Calculated properties

Crystal  Symmetry  System  experiment  Method  Remark  Result
GeBi2SeTe3  R3m  -  -  BEEF-vdW  -  lowest optical phonon at the zone centre (negative if imaginary) 28.77 cm⁻¹
In2GaGe3  Pm  -  -  DFT (PBEsol)  -  density of states within about 0.4 eV of the Fermi level 0.476 states/eV per atom
GeSn2C3  P3m1  -  -  DFT (PBEsol)  -  transverse speed of sound in a polycrystal 3.905 km/s; elastic Debye temperature 526.5 K
CuPtB2  I-4m2  under 4.5 GPa  -  hybrid DFT (HSE06)  -  density of states within about 0.2 eV of the Fermi level 0.211 states/eV per atom; mean Fermi velocity 9.452 10⁵ m/s
lutetium orthoniobate  F-43m  -  -  hybrid DFT (HSE06)  doubtful  hole mass (harmonic mean over directions) 1.963 m_e
CdPtSn2O6  Cmmm  +0.75% uniaxial strain along [001]  -  DFT (r2SCAN)  without LO-TO splitting  highest zone-center phonon 725 cm-1
In3B2As5  Imm2  -  -  DFT (r2SCAN)  -  volume 21.7 Å³/atom
C15 NbCr2  -  -1.6% strain applied along the [001] axis  unstrained NbCr2 (Fd-3m): volume 14.13 Å³/atom (diffraction)  AM05  -  volume 13.4 Å³/atom
GaAl4PSb4  R3m  -  -  r2SCAN+SOC  -  formation energy -0.30 eV/atom
HfSn2S6  R-3  under 1 GPa  -  optB88-vdW  without LO-TO splitting  highest zone-center phonon 323 cm-1
aluminum orthoniobate  Cmmm  +3% strain along [100], no Poisson relaxation  -  SCAN+rVV10  -  energy relative to the unstrained cell 16.43 meV/atom; uniaxial stress, positive in tension 17.20 GPa
LiAuSb2  C2/m  -  -  r2SCAN+rVV10  -  density of states within about 0.2 eV of the Fermi level 0.377 states/eV per atom; mean Fermi velocity 7.317 10⁵ m/s
KTlBa2Br6  R3  -  -  B3PW91  -  volume 44.3 Å³/atom
AgHg2BSe4  I-4  +1.6% biaxial strain in the (001) plane, other dimensions held  -  LC-ωPBE  -  computed band gap 4.91 eV
CuNbO3  C2/m  -  volume 13.54 Å³/atom (diffraction)  r2SCANh  -  volume 13.7 Å³/atom
AuInTe4  C2/m  -1.5% biaxial strain in the (001) plane  -  PET-OMat-S (machine-learned potential)  without LO-TO splitting  highest zone-center phonon 167 cm-1